DFT results

GaScCl6 in #146 was studied in PBE+D3(BJ), where its hole mass (harmonic mean over directions) equals 2.411 m_e.
Within GGA-PBE, zinc-blende FeN in #216 (biaxially strained by +1% in the (001) plane) is found to have a density of 6.079 g/cm³, a mean distance to the nearest neighbour of 1.837 Å, a shortest distance from Fe to its first shell of neighbours of 1.837 Å, a longest distance from Fe to its first shell of neighbours of 1.837 Å and a strain normal to the (001) plane of -1.386 %.
Within SevenNet-0 (machine-learned potential), YSc2InN4 in #123 is found to have an elastic constant C44 of 94.56 GPa.
Within r²SCAN, NaLaTi2O6 in Fm-3m (on the lattice of NaLaHf2O6) is found to have a mean distance to the nearest neighbour of 2.207 Å and a mean distance from the Ti site to its 6 nearest neighbours of 2.038 Å.
Within GGA-PBE, CoCu2Al2 in #160 (biaxially strained by -1% in the (0001) plane) is found to have a volume of 13.0 Å³/atom.
InGaAsSb in #160 was studied in GGA-PBEsol (remark: without LO-TO splitting), where its highest zone-center phonon frequency equals 240 cm-1.
Within GGA-PBE, FeMn2CSn in #123 is found to have a lattice constant a of 3.876 Å, a lattice constant c of 3.896 Å, a density of 8.411 g/cm³, a mean distance to the nearest neighbour of 2.101 Å, a shortest distance from Sn to its first shell of neighbours of 2.741 Å and a longest distance from Sn to its first shell of neighbours of 2.748 Å.
ZnAl6SiN8 in Pm (+1.5% biaxial strain in the (010) plane, other dimensions held) was studied in PET-OMat-S (machine-learned potential), where its energy relative to the unstrained cell equals 6.697 meV/atom and its mean in-plane stress, positive in tension equals 6.486 GPa.
NiSi2 in Fm-3m was studied in GGA-PBEsol, where its lattice constant a equals 5.388 Å, its density equals 4.878 g/cm³, its mean distance to the nearest neighbour equals 2.333 Å and its shortest distance from Ni to another atom equals 2.333 Å. Experiment gives it a = 5.395 Å (fluorite) and a density of 4.83 g/cm³.
fcc Pm was studied in r²SCAN, where its density of states within about 0.2 eV of the Fermi level equals 1.323 states/eV per atom, its mean Fermi velocity equals 4.536 10⁵ m/s, its shear modulus (Hill average) equals 18.16 GPa, its Young's modulus (Hill average) equals 46.41 GPa, its elastic constant C11 equals 47.84 GPa and its elastic constant C12 equals 28.32 GPa.
Cs2Zn3N2O in P6/mmm was studied in MACE-MPA-0 (machine-learned potential), where its volume equals 29.3 Å³/atom.
SrPbHf2O6 in P4/mmm was studied in SevenNet-l3i5 (machine-learned potential), where its shear modulus (Hill average) equals 87.56 GPa, its Young's modulus (Hill average) equals 223.1 GPa, its elastic constant C11 equals 326.8 GPa, its elastic constant C12 equals 82.63 GPa, its elastic constant C13 equals 83.68 GPa and its elastic constant C33 equals 326.8 GPa.
Ga2AlSb3 in Imm2 was studied in SevenNet-l3i5 (machine-learned potential), where its volume equals 29.8 Å³/atom.
Within WC, MgMn2Se4 in #227 (FM spin arrangement) (remark: doubtful: it includes the strain energy of another functional's geometry) is found to have a formation energy of -0.52 eV/atom.
Within GGA-PBEsol, MgHf2O5 in #63 is found to have a bulk modulus of 161 GPa.
Within GGA-PBE, TiO2 in #102 (remark: doubtful) is found to have a hole mass (harmonic mean over directions) of 3.096 m_e. Experimentally, TiO2 (anatase, I41/amd) has a hole mass of 0.8 m_e (298 K).
A sheet of CuBr was studied in HSE, where its calculated smallest direct gap equals 3.246 eV.
Within PET-MAD-S 1.6 (machine-learned potential), LaScSi2O7 in #5 (biaxially strained by -1% in the (001) plane) is found to have a volume of 12.6 Å³/atom.
Within PET-MAD-S 1.6 (machine-learned potential), Li2Sr2PAs in #25 is found to have a bulk modulus of 42 GPa.
TaTe2 in #166 (uniaxial strain ∥ [11-20]: +3%) was studied in r2SCAN+rVV10 (remark: without LO-TO splitting), where its highest zone-center phonon frequency equals 215 cm-1.
Within RPBE+D3, InAlNSb in #160 is found to have a calculated band gap of 0.00 eV.
ordered Ge0.25Si0.75O2 in #143 (biaxially strained by -1.5% in the (0001) plane) was studied in GGA-PBE, where its volume equals 16.2 Å³/atom.
TaV2MoO6 in #146 (uniaxial strain ∥ [0001]: -1%) was studied in GGA-PBE, where its lattice constant a equals 4.918 Å, its lattice constant c equals 15.19 Å, its density equals 7.434 g/cm³, its mean distance to the nearest neighbour equals 2.001 Å, its shortest distance from Ta to its first shell of neighbours equals 2.062 Å and its longest distance from Ta to its first shell of neighbours equals 2.143 Å.
In4Se3S in P3m1 (P3m1 order with 0% unlike pairs) was studied in PBE+D3(BJ), where its volume equals 28.4 Å³/atom.
Within GGA-PBE, Pb2NbZrO6 in #123 (biaxially strained by -4.5% in the (001) plane) is found to have a strain normal to the (001) plane of 3.556 %.
VNbS4 in #65 was studied in revPBE, where its formation energy equals -0.88 eV/atom.
Within PET-MAD-S 1.6 (machine-learned potential), Cd4SSe2Te in Pm (remark: without LO-TO splitting) is found to have a highest zone-center phonon frequency of 250 cm-1.
Within PET-OMat-S+D3(BJ) (machine-learned potential), ordered Mg0.75Zn0.25O in #166 (biaxially strained by -2.25% in the (10-10) plane) is found to have a volume of 9.2 Å³/atom.
MoO3-II in #11 (uniaxial strain ∥ [010]: +0.5%) was studied in HSE06@PBE, where its calculated smallest direct gap equals 4.230 eV. Experiment gives MoO3 (orthorhombic alpha-MoO3, Pnma) a smallest direct gap of 3.2 eV (nanostructure, diffuse reflectance spectroscopy).
SrCaZrTiO6 in #216 was studied in rigid-ion Morse (force field), where its volume equals 12.9 Å³/atom.
laurite (RuS2) (starting from the P1 structure) was studied in PBE+D3(BJ), where its volume equals 14.6 Å³/atom. Experiment gives it a volume of 14.72 Å³/atom (diffraction).
ordered Sn0.5Si0.5O2 in #7 (biaxially strained by +1.5% in the (001) plane) was studied in r²SCAN, where its lattice constant a equals 5.315 Å, its lattice constant b equals 5.383 Å, its lattice constant c equals 9.079 Å, its density equals 3.323 g/cm³, its mean distance to the nearest neighbour equals 1.677 Å and its shortest distance from O to its first shell of neighbours equals 1.624 Å.